tetragonal lanthanum zirconium antimonide LaZrSb (space group P4/nmm) was studied in r²SCAN (remark: the magnetic order is undecided), where its site magnetic moment (max.) equals 0.22 μ_B, its saturation magnetization equals 0.09 T, its magnitude of the spin polarization at the Fermi level equals 2 % and its FM stabilisation energy against the most favourable competing order equals 2 meV per magnetic atom.

Mn5GeB2 (space group I4/mcm) was studied in r²SCAN, where its site magnetic moment (max.) equals 2.65 μ_B, its saturation magnetization equals 1.44 T, its magnitude of the spin polarization at the Fermi level equals 25 % and its FM stabilisation energy against the most favourable competing order equals 39 meV per magnetic atom.

cubic intermetallic Co2FeGa (space group Fm-3m) was studied in r²SCAN, where its site magnetic moment (max.) equals 2.95 μ_B, its saturation magnetization equals 1.32 T, its magnitude of the spin polarization at the Fermi level equals 6 % and its FM stabilisation energy against the most favourable competing order equals 149 meV per magnetic atom. In the lab, it shows a saturation moment per atom of 1.3 μB (low temperature compared to Tc, SQUID magnetometry).

Within r²SCAN, orthorhombic Gd4C2I5 (space group Immm) (remark: the magnetic order is undecided) is found to have a site magnetic moment (max.) of 7.04 μ_B, a saturation magnetization of 0.00 T, a magnitude of the spin polarization at the Fermi level of 26 % and a FM stabilisation energy against the most favourable competing order of -16 meV per magnetic atom.

tetragonal intermetallic Ti3NiZn2 (space group P4/mmm) was studied in r2SCAN+rVV10, where its site magnetic moment (max.) equals 0.66 μ_B, its saturation magnetization equals 0.19 T and its magnitude of the spin polarization at the Fermi level equals 5 %.

Within HSE, Cu2Mn3O8 (space group C2/m) is found to have a site magnetic moment (max.) of 2.59 μ_B, a saturation magnetization of 0.62 T and a FM stabilisation energy against the most favourable competing order of -23 meV per magnetic atom.

Within r2SCAN+U, MnSiO3 clinopyroxene is found to have a site magnetic moment (max.) of 4.23 μ_B, a saturation magnetization of 0.00 T and a FM stabilisation energy against the most favourable competing order of -14.7 meV per magnetic atom.

Within r2SCAN+U, MgCr2O4 (space group Fd-3m) is found to have a site magnetic moment (max.) of 2.44 μ_B, a saturation magnetization of 0.00 T and a FM stabilisation energy against the most favourable competing order of -26 meV per magnetic atom. In experiments on MgCr2O4 (Fd-3m), the ordered moment is 2.2 μB (spinel, for Cr).

orthorhombic gadolinium manganese boride GdMnB4 (space group Pbam) was studied in r²SCAN (remark: the magnetic order is undecided), where its site magnetic moment (max.) equals 6.99 μ_B, its saturation magnetization equals 1.00 T, its magnitude of the spin polarization at the Fermi level equals 26 % and its FM stabilisation energy against the most favourable competing order equals -56 meV per magnetic atom.

Within HSE, orthorhombic CrVO4 is found to have a site magnetic moment (max.) of 2.42 μ_B, a saturation magnetization of 0.00 T and a FM stabilisation energy against the most favourable competing order of -9 meV per magnetic atom. Measurements on it find an ordered moment of 2.1 μB (for Cr, 4.2 K).

orthorhombic Fe3Sb2O4Br4 (space group Cmce) was studied in r2SCAN+rVV10, where its site magnetic moment (max.) equals 3.20 μ_B, its saturation magnetization equals 0.00 T and its FM stabilisation energy against the most favourable competing order equals -8 meV per magnetic atom.

Within r²SCAN, orthorhombic intermetallic Zr3CoGa3 (space group Cmcm) is found to have a site magnetic moment (max.) of 1.57 μ_B, a saturation magnetization of 0.00 T, a magnitude of the spin polarization at the Fermi level of 0.00 % and a FM stabilisation energy against the most favourable competing order of -29 meV per magnetic atom.

triclinic La7Ta8VO8N16 (space group P1) was studied in HSE (remark: the magnetic order is undecided), where its site magnetic moment (max.) equals 1.49 μ_B, its saturation magnetization equals 0.04 T and its FM stabilisation energy against the most favourable competing order equals 0.0 meV per magnetic atom.

monoclinic copper molybdenum oxide Cu2MoO5 (space group C2/m) was studied in r²SCAN, where its site magnetic moment (max.) equals 0.63 μ_B, its saturation magnetization equals 0.00 T and its FM stabilisation energy against the most favourable competing order equals -13 meV per magnetic atom.

Within r²SCAN, orthorhombic intermetallic ScCoSn (space group Pnma) is found to have a site magnetic moment (max.) of 1.38 μ_B, a saturation magnetization of 0.00 T, a magnitude of the spin polarization at the Fermi level of 0.00 % and a FM stabilisation energy against the most favourable competing order of -61 meV per magnetic atom.

Within revTPSS, orthorhombic intermetallic FeCo5 (space group Cmmm) is found to have a site magnetic moment (max.) of 2.67 μ_B, a saturation magnetization of 2.00 T, a magnitude of the spin polarization at the Fermi level of 67 % and a FM stabilisation energy against the most favourable competing order of 108 meV per magnetic atom.

orthorhombic gadolinium tin selenide Gd2SnSe5 (space group Pbam) was studied in r²SCAN (remark: the magnetic order is undecided), where its site magnetic moment (max.) equals 7.01 μ_B, its saturation magnetization equals 0.00 T and its FM stabilisation energy against the most favourable competing order equals -5 meV per magnetic atom.

Within r²SCAN, LiNiMnO4 (space group Imma) is found to have a site magnetic moment (max.) of 2.49 μ_B, a saturation magnetization of 0.18 T and a FM stabilisation energy against the most favourable competing order of -5.5 meV per magnetic atom.

Within r²SCAN, orthorhombic intermetallic CoIn2 (space group Fddd) (remark: the magnetic order is undecided) is found to have a site magnetic moment (max.) of 1.52 μ_B, a saturation magnetization of 0.00 T, a magnitude of the spin polarization at the Fermi level of 0.00 % and a FM stabilisation energy against the most favourable competing order of -9 meV per magnetic atom.

orthorhombic intermetallic Fe5Pd (space group Cmmm) was studied in r²SCAN, where its site magnetic moment (max.) equals 3.13 μ_B, its saturation magnetization equals 2.26 T, its magnitude of the spin polarization at the Fermi level equals 55 % and its FM stabilisation energy against the most favourable competing order equals 95 meV per magnetic atom.

triclinic lithium strontium hafnium oxide LiSrHf7O16 (space group P1) was studied in PBE0 (remark: the magnetic order is undecided), where its site magnetic moment (max.) equals 0.79 μ_B, its saturation magnetization equals 0.04 T and its FM stabilisation energy against the most favourable competing order equals 0.0 meV per magnetic atom.

triclinic yttrium iron tungsten oxide Y16FeW7O48 (space group P1) was studied in r²SCAN (remark: the magnetic order is undecided), where its site magnetic moment (max.) equals 2.25 μ_B, its saturation magnetization equals 0.05 T and its FM stabilisation energy against the most favourable competing order equals 0.0 meV per magnetic atom.

Within r²SCAN, orthorhombic vanadium nickel arsenide VNiAs (space group Pnma) is found to have a site magnetic moment (max.) of 1.80 μ_B, a saturation magnetization of 0.00 T, a magnitude of the spin polarization at the Fermi level of 0.00 % and a FM stabilisation energy against the most favourable competing order of -71 meV per magnetic atom.

Within r2SCAN+U, cubic potassium manganese fluoride K2MnF6 (space group Fm-3m) (remark: the magnetic order is undecided) is found to have a site magnetic moment (max.) of 2.50 μ_B, a saturation magnetization of 0.00 T and a FM stabilisation energy against the most favourable competing order of 0.0 meV per magnetic atom.